Calculated properties

Formula; Space group; Theory; Result; experiment
monoclinic LuGeO₃Cl; C2/m; r2SCAN; "E above hull 32 meV atom⁻¹; E_coh per atom 5.58 eV per atom; mass density 6.59 g cm⁻³"; -
rhombohedral Tl₂SrSnCl₆; R3; r2SCAN+rVV10 shifted to the HSE06 gap; "ordinary refractive index at 589 nm 2.00; refractive index along the c axis at 589 nm 1.97"; -
tetragonal Fe₂IrPt; P4/mmm; r2SCAN; DOS(E_F) 0.52 per eV per atom; -
orthorhombic Y₃Pd₄Ge₄; Immm; r2SCAN; "yttrium 4d occupation number per atom 1.9; mean energy of the filled yttrium 4d states measured from the Fermi level -2.47 eV; palladium 4d occupation number per atom 9.3; mean energy of the filled palladium 4d states measured from the Fermi level -3.63 eV; germanium 4s occupation number per atom 1.4; mean energy of the filled germanium 4s states measured from the Fermi level -9.12 eV"; -
MnRuSb6; C2/m; HSE06; calculated energy gap 0.0 eV; -
C12H12ClNO2S3; P-1; r2SCAN+rVV10; "average Bader volume of C 10.2 Å3; average Bader volume of H 6.0 Å3; average Bader volume of O 17.7 Å3; average Bader volume of N 13.7 Å3; average Bader volume of S 23.9 Å3; average Bader volume of Cl 31.4 Å3"; -
orthorhombic MoNi₅Pt₆; Immm; r2SCAN; total spin magnetization with SOC 1.93 μB per formula unit; -
trigonal CoSb₂O₆; P3̄1m; r2SCAN+U; largest spin magnetic moment in an atom-centered sphere 2.69 Bohr magnetons; CoSb2O6 (P42/mnm): ordered moment = 3.3 μB (powder, for Co, neutron diffraction)